{"formula": "ZnGePAs", "sg": "I212121", "xc": "LDA", "cell volume per atom [Å³ per atom]": 21.0}
{"formula": "B2 MgAu", "sg": "Pm-3m", "xc": "PET-MAD-S 1.6 (machine-learned potential)", "cell volume per atom [Å³ per atom]": 17.6, "measured": "volume 17.48 Å³/atom (diffraction)"}
{"formula": "ScP", "sg": "P63/mmc", "xc": "MACE-MPA-0 (machine-learned potential)", "cell volume per atom [Å³ per atom]": 22.9, "measured": "ScP (Fm-3m): volume 18.74 Å³/atom (diffraction)"}
{"formula": "iron vanadium oxide FeVO₃", "sg": "R3c", "case": "-1.5% biaxial strain in the (0001) plane", "xc": "SevenNet-l3i5 (machine-learned potential)", "cell volume per atom [Å³ per atom]": 10.4}
{"formula": "lithium rhodium scandium oxide Li₂RhScO₄", "sg": "P-3m1", "xc": "PBEsol", "cell volume per atom [Å³ per atom]": 12.0}
{"formula": "Ta-Fe compound TaFe₃", "sg": "Fm-3m", "xc": "PBE", "cell volume per atom [Å³ per atom]": 12.8}
{"formula": "Zr₂CN", "sg": "P4/mmm", "case": "+1.5% biaxial strain in the (100) plane", "xc": "PBEsol", "cell volume per atom [Å³ per atom]": 12.5}
{"formula": "rock-salt sodium chloride", "xc": "r2SCAN", "cell volume per atom [Å³ per atom]": 21.8, "measured": "volume 21.99 Å³/atom (293 K, diffraction)"}
{"formula": "CdHg2Te3", "sg": "C2", "case": "-1.5% uniaxial strain along [100]", "xc": "LDA", "remark": "doubtful: it relaxed to a cell whose proportions differ from the given one's by over 8%", "cell volume per atom [Å³ per atom]": 29.0}
{"formula": "CdAlInTe4", "sg": "I-4", "xc": "PBEsol", "cell volume per atom [Å³ per atom]": 32.9}
{"formula": "Ge₁₅Si", "sg": "Pm", "xc": "PBEsol", "cell volume per atom [Å³ per atom]": 22.7}
{"formula": "CaSbI", "sg": "Fmmm", "xc": "PET-OMat-S (machine-learned potential)", "cell volume per atom [Å³ per atom]": 33.7}
{"formula": "ScAlN2", "sg": "P4/mmm", "case": "-1% uniaxial strain along [100]", "xc": "PET-OMat-S (machine-learned potential)", "cell volume per atom [Å³ per atom]": 10.1}
{"formula": "HgFeBO4", "sg": "Ccc2", "xc": "PBE+U", "cell volume per atom [Å³ per atom]": 14.8}
{"formula": "In₄SbP₃", "sg": "P-43m", "case": "+2.4% biaxial strain in the (001) plane", "xc": "PET-OMat-S (machine-learned potential)", "cell volume per atom [Å³ per atom]": 29.5}
{"formula": "Hg2SeTe", "sg": "R-3m", "xc": "PBEsol", "cell volume per atom [Å³ per atom]": 25.0}
{"formula": "gallium aluminum oxide GaAl₃O₆", "sg": "R-3", "case": "+1% uniaxial strain along [11-20]", "xc": "PET-OMAD-S (machine-learned potential)", "cell volume per atom [Å³ per atom]": 8.9}
{"formula": "BC₂N", "sg": "P222₁", "case": "+2% uniaxial strain along [001]", "xc": "PBEsol", "cell volume per atom [Å³ per atom]": 5.9}
{"formula": "W-Ti compound WTi₂", "sg": "I4/mmm", "xc": "EAM (force field)", "cell volume per atom [Å³ per atom]": 17.0}
{"formula": "strontium digallide", "sg": "P6/mmm", "xc": "PBEsol", "cell volume per atom [Å³ per atom]": 25.3}
{"formula": "Mo₂S₃Se", "sg": "P2₁/m", "xc": "PBE+D3(BJ)", "cell volume per atom [Å³ per atom]": 17.9}
{"formula": "GeSnPCl", "sg": "R3m", "xc": "PBEsol", "cell volume per atom [Å³ per atom]": 22.6}
{"formula": "hafnium zirconium nitride Hf₃ZrN₄", "sg": "C2/m", "case": "-3% uniaxial strain along [010]", "xc": "PET-OMat-S (machine-learned potential)", "cell volume per atom [Å³ per atom]": 11.6}
{"formula": "Mo₄SSe₇", "sg": "Pm", "xc": "PET-MAD-S 1.6+D3(BJ) (machine-learned potential)", "cell volume per atom [Å³ per atom]": 20.4}
{"formula": "Au-Ag-Sn compound Au₃Ag₃Sn₂", "sg": "Pmm2", "xc": "PET-OMAD-S (machine-learned potential)", "cell volume per atom [Å³ per atom]": 18.8}
{"formula": "Hg₄S₃Te", "sg": "P3m1", "xc": "Stillinger-Weber (force field)", "cell volume per atom [Å³ per atom]": 26.9}
{"formula": "barium titanium tin oxide Ba₂TiSnO₆", "sg": "Fm-3m", "xc": "PBE", "cell volume per atom [Å³ per atom]": 13.8}
{"formula": "NiCu7", "sg": "C2/m", "case": "-1.2% biaxial strain in the (001) plane", "xc": "EAM (force field)", "cell volume per atom [Å³ per atom]": 11.6}
{"formula": "hcp zinc", "xc": "PET-MAD-S 1.6 (machine-learned potential)", "cell volume per atom [Å³ per atom]": 15.1, "measured": "volume 15.21 Å³/atom (diffraction)"}
{"formula": "Be₄I₅Br₃", "sg": "P1", "case": "at 1 GPa", "xc": "r²SCAN+D3(BJ)", "cell volume per atom [Å³ per atom]": 29.4}
{"formula": "mercury manganese oxide HgMn₂O₄", "sg": "Fddd", "xc": "PBE+U", "cell volume per atom [Å³ per atom]": 12.9}
{"formula": "rock-salt zirconium nitride", "sg": "Fm-3m", "xc": "PBEsol", "cell volume per atom [Å³ per atom]": 11.8, "measured": "volume 11.99 Å³/atom (diffraction)"}